First-principles data

We ran MACE-MPA-0 (machine-learned potential) on cubic aluminum arsenide (under biaxial strain of -3% in the (001) plane) and found that its volume is 22.8 Å³ per atom. Experiment gives unstrained AlAs (F-43m) a volume of 22.67 Å³/atom (diffraction).

We ran PBEsol on Rb2AgPO4 (P21/m) (at 9 GPa) and found that its volume is 14.3 Å³ per atom.

We ran PBE on HfSnNO (R3m) and found that its volume is 16.3 Å³ per atom.

When ThCr2Si2-type As2LaPd2 is calculated with PET-MAD-S 1.6 (machine-learned potential), the volume is 19.5 Å³ per atom.

When trigonal MgCd4ZnS6 (magnesium cadmium zinc sulfide) (P3m1, #156) (under biaxial strain of -2.4% in the (10-10) plane) is calculated with r2SCAN, the volume is 23.5 Å³ per atom.

When GaB4N3As2 (R3m) is calculated with PET-MAD-S 1.6 (machine-learned potential), the volume is 10.2 Å³ per atom.

We ran PET-OMAD-S (machine-learned potential) on tetragonal WMoS6 (tungsten molybdenum sulfide) (P4/mmm, #123) (at a pressure of 4 GPa) and found that its volume is 24.0 Å³ per atom.

When cubic nickel (Ni) (Fm-3m, #225) (alternating spin-up and spin-down (111) planes) is calculated with PBEsol, the volume is 10.3 Å³ per atom. Measurements on Ni (Fm-3m) find a volume of 10.94 Å³/atom (diffraction).